Calculations on Fe₂O₅P (C2/c) with PBE0 yield a maximum on-site magnetic moment of 3.97 μ_B and a μ_0M_s of 0.00 T. In experiments on Fe2O5P (Pnma), the ordered moment is 4.22 μB (for Fe, the larger of two iron sites, at 12.1 K).